Simulation summary

At the DFT (PBE) level, CoRh (space group P4/mmm) (3 + 3 superlattice) shows a theoretical electronic band gap of 0.0 eV.
According to PBE+D3(BJ), a two-dimensional crystal of indium(II) telluride (bilayer, parallel stacking, Te over Te) has a conduction band minimum below the vacuum level of 3.9 eV.
At the PBE0@PBE level, paraelectric SbSI (space group Pnma) shows a theoretical electronic band gap of 3.0 eV. Experimentally, it has an optical gap of 1.95 eV (paraelectric, 300 K, optical absorption edge).
According to hybrid DFT (HSE06), rhombohedral BiFeO3 (space group R3c) (remark: not the ground state) has a magnetic moment per atom of 1.0 μB/atom. In experiments on BiFeO3 (perovskite), the saturation moment per atom is 0.01 μB (in a saturating field, 5 K, weak ferromagnetism of canted antiferromagnet, epitaxial film, SQUID magnetometry).
According to PET-OMat-S (machine-learned potential), CuNiMnIn (space group P4/nmm) (1 + 1 superlattice) has a B_0 of 118 GPa.
At the PET-OMat-S+D3(BJ) (machine-learned potential) level, a two-dimensional crystal of ZrAsBr (two monolayers in the same orientation, arsenic above bromine) shows a bilayer binding energy of 0.274 J m⁻².
According to SevenNet-0 (machine-learned potential), Al2PBr (space group Pmn21) has a Voigt–Reuss–Hill shear modulus of 11.21 GPa, an aggregate Young's modulus Y (VRH) of 28.61 GPa and a highest zone-center phonon frequency of the computed cell of 450.7 cm-1.
According to DFT (r2SCAN), Zn4Ni2PtPd (space group Pmmm) (SL with (m, n) = (1, 1)) has a density of electronic states g(E) within roughly 0.4 eV on either side of the Fermi level of 0.279 states/eV per atom.
At the WC level, ZnCd3S2Se2 (space group Pm) shows a reciprocal of the direction-averaged inverse hole effective mass of 0.236 m_0.
At the DFT (PBE) level, Zr2Hf2CN3 (space group C2/m) (SL with (m, n) = (2, 2)) shows a density of electronic states g(E) within roughly 0.4 eV on either side of the Fermi level of 0.280 states/eV per atom.
According to DFT (PBE), CuGeO2 (space group P3m1) has a maximum spin magnetic moment on a single atom of 0.168 Bohr magnetons.
According to DFT (PBEsol), Ni2PtPdCo (space group Pm) (SL with (m, n) = (1, 1)) has a density of 12.78 g/cc, a nearest-neighbor distance averaged over all atoms of 2.526 angstrom, a lattice parameter a of 4.553 angstrom, a cell length b of 2.625 angstrom, a unit-cell edge length c of 10.51 angstrom and a lattice parameter β (conventional cell) of 98.38 deg.
According to MEAM (force field), PdNi (space group P-6m2) (SL with (m, n) = (1, 1)) has a Debye temperature from elastic constants of 358.0 K.
At the PET-MAD-S 1.6 (machine-learned potential) level, MoHfN2 (space group P-6m2) shows a ΔE_f of -1.0 eV atom⁻¹.
At the DFT (r2SCAN) level, Zr2CSe MAX phase (space group P63/mmc) shows a density of 6.875 g/cc, a nearest-neighbor distance averaged over all atoms of 2.456 angstrom, a lattice parameter a of 3.482 angstrom, a unit-cell edge length c of 12.58 angstrom and a mean Se–neighbor distance (6 nearest neighbors) of 2.796 angstrom. In the lab, it shows a = 3.46, c = 12.514 Å (303 K, powder X-ray diffraction).
At the DFT (PBE) level, YScIn (space group P3m1) (4 + 4 superlattice) (remark: doubtful) shows a density of electronic states g(E) within roughly 0.4 eV on either side of the Fermi level of 1.115 states/eV per atom.
According to DFT-LDA, HgZnSTe (space group P3m1) has a ΔE_f of -0.3 eV atom⁻¹.
At the r2SCAN+D3(BJ) level, a sheet of BiSbSe3 (two layers, turned 180°, Se over a deeper Se) (remark: doubtful) shows a conduction band minimum below the vacuum level of 4.9 eV.
According to PBE+D3(BJ), AgSn (space group R-3m) has a density of electronic states g(E) within roughly 0.4 eV on either side of the Fermi level of 0.324 states/eV per atom.
According to DFT (PBE), AlGa2As2Sb (space group Imm2) (remark: doubtful: the gap is so narrow that the bands may be inverted) has a reciprocal of the direction-averaged inverse hole effective mass of 0.055 m_0.
According to PBE+D3(BJ), a two-dimensional crystal of SnSb2Se2Te2 (bilayer, 180° twist, Te on top of Sn) has a lattice parameter a of 4.167 angstrom, a nearest-neighbor distance averaged over all atoms of 2.923 angstrom, a thickness d from the bottommost to the topmost atom of 24.15 angstrom and a center-to-center interlayer distance of 13.54 angstrom.
At the DFT (r2SCAN) level, SnGe3Te4 (space group Cm) shows a mean atomic volume of 29 A^3/atom.
According to PBE+D3(BJ), Mo2S2TeSe (space group P3m1) (SL with (m, n) = (1, 1)) has a highest zone-center phonon frequency of the computed cell of 428.1 cm-1.
According to DFT (r2SCAN), a sheet of PtTe2 (two layers, turned 180°, Te over Te) has an E_vac − E_VBM of 4.7 eV.
At the DFT (PBE) level, Cu2Ni4PtCo (space group P3m1) (SL with (m, n) = (1, 1)) (remark: doubtful: it includes the strain energy of another functional's geometry) shows a ΔE_f of 0.1 eV atom⁻¹.
According to DFT (PBE), NiCoFePd (space group Pmmm) has a magnetic moment per atom of 1.4 μB/atom. Experimentally, Fe0.25Co0.25Ni0.25Pd0.25 (alloy, Fm-3m) has a saturation moment per atom of 1.458 μB (50 K, isothermal magnetization curve).
At the DFT (PBEsol) level, Zn2SeS (space group Pmn21) shows an electron effective mass of 0.13 m_0.
At the DFT (PBEsol) level, silicon(IV) selenide (space group I-42d) shows a mean atomic volume of 25 A^3/atom. As measured, SiSe2 (Ibam) has a volume of 28.25 Å³/atom (diffraction).
At the DFT (PBE) level, Mn2Co2SbAs (space group P-4m2) (1 + 1 superlattice) shows a density of 7.658 g/cc, a nearest-neighbor distance averaged over all atoms of 2.441 angstrom, a lattice parameter a of 4.017 angstrom, a unit-cell edge length c of 5.702 angstrom, a mean Sb–neighbor distance (4 nearest neighbors) of 2.539 angstrom and a mean As–neighbor distance (4 nearest neighbors) of 2.392 angstrom.
According to rev-vdW-DF2, a sheet of GeSc2Se2Te2 (two layers, turned 180°, Se over Te) (remark: doubtful) has a vacuum work function of 5.4 eV.
According to DFT (PBE), Al2GaTiSb2As2 (space group Pmm2) (SL with (m, n) = (4, 4)) has a mean As–neighbor distance (4 nearest neighbors) of 2.530 angstrom.
According to SCAN, a two-dimensional crystal of titanium disulphide (bilayer, one layer rotated by 180°, S directly above S) has an E_vac − E_VBM of 6.0 eV.